| Crystal | Symmetry | Case | measured | Functional | Remark | Result |
|---|---|---|---|---|---|---|
| rhombohedral C1 O1 Te1 | R3m, No. 160 | at 1 GPa | - | HISS | - | computed VBM–CBM gap 3.80 eV |
| B1 yttrium nitride | - | biaxially strained by +1.6% in the (110) plane, cell otherwise fixed | - | MACE-MPA-0+D3(BJ) (machine-learned potential) | - | lowest optical phonon frequency at Γ (imaginary shown as negative) 171.5 1/cm |
| perovskite manganese titanate | - | - | MnTiO3 (R-3): ordered moment = 4.529 μB (for Mn, 5 K, neutron powder diffraction) | AK13 | not the ground state | largest on-site spin moment 4.608 Bohr magnetons |
| trigonal HfMo₂O₈ (hafnium molybdate) | P-3m1, No. 164 | - | - | r²SCAN+D3(BJ) | - | mean atomic volume 15.8 Å³/atom |